Calculated properties

Formula	Symmetry	Functional	Remark	Volume [Å³ per atom]	experiment
omega-titanium	-	DFT-PBE	-	17.2	Ti (P63/mmc): volume 17.64 Å³/atom (diffraction)
cesium nickel trichloride	P63/mmc	MACE-MPA-0 (machine-learned potential)	-	28.3	volume 25.93 Å³/atom (100 K, diffraction)
vanadium monocarbide	Immm	PET-OMat-S (machine-learned potential)	-	9.0	VC (Fm-3m): volume 9.14 Å³/atom (diffraction)
C3Ge3Pb2Si4	Cm	PET-OMat-S (machine-learned potential)	-	19.3	-
matlockite-type barium hydride chloride	-	PET-MAD-S 1.6 (machine-learned potential)	-	23.2	volume 23.32 Å³/atom (diffraction)
CoRuSi2	P21	PET-OMat-S (machine-learned potential)	-	12.1	-
AlInNi2Zr	Cmmm	MACE-MPA-0 (machine-learned potential)	-	16.2	-
indium	I4/mmm	PET-MAD-S 1.6 (machine-learned potential)	-	26.0	volume 25.49 Å³/atom (diffraction)
GaMo4Se8	F-43m	SevenNet-l3i5 (machine-learned potential)	-	21.0	volume 20.42 Å³/atom (300 K, diffraction)
C2MoSi	R3m	DFT-PBE	-	11.7	-
Ir2O8TiW	Immm	DFT-PBE	-	11.0	-
half-Heusler lithium zinc arsenide	F-43m	DFT (LDA)	-	16.4	-
N4Si2Zr	P21/m	DFT-PBEsol	-	12.4	-
Mn3S2Se	Immm	PET-OMat-S (machine-learned potential)	-	16.9	-
GeHfO8SiSn	Imm2	DFT-PBE	-	10.8	-
Al4GeO8	C2/m	rigid-ion Morse (force field)	-	9.6	-
Ga2NbSc	P4/mmm	DFT-PBEsol	-	16.9	-
O8Ti3Zn2	R-3m	DFT-PBEsol	-	11.1	-
zinc telluride	-	bond-order (force field)	-	27.4	volume 28.08 Å³/atom (diffraction)
AuTl2	I4/mcm	DFT-PBE	-	26.5	volume 24.60 Å³/atom (diffraction)
KRbS3	Cmc21	DFT-r2SCAN	-	28.8	-
rock-salt yttrium monoselenide	-	vdW-DF	-	25.3	volume 23.19 Å³/atom (diffraction)
chalcopyrite ZGP	I-42d	DFT-PBE	-	20.5	volume 20.05 Å³/atom (diffraction)
Pt	Fm-3m	DFT-PBE	-	15.6	volume 15.08 Å³/atom (diffraction)
ordered Mg0.5Zn0.5Se	P3m1	SevenNet-l3i5 (machine-learned potential)	-	25.4	-
C3GeSi4	P-43m	DFT-PBE	-	12.9	-
indium monoselenide	R3m	PBE+D3(BJ)	-	29.0	-
AuPt	R-3m	DFT-PBEsol	-	15.9	-
platinum(IV) sulfide	P-3m1	PET-MAD-S 1.6+D3(BJ) (machine-learned potential)	doubtful: it relaxed to a cell whose proportions differ from the given one's by over 8%	18.5	volume 18.26 Å³/atom (diffraction)
FeB-type TiSi	Pnma	DFT-r2SCAN	-	14.7	-
α-germanium monotelluride	R3m	SCAN	-	26.6	GeTe (Fm-3m): volume 26.81 Å³/atom (diffraction)
ordered Zn0.5Hg0.5S0.5Te0.25Se0.25	Pm	Stillinger-Weber (force field)	-	25.3	-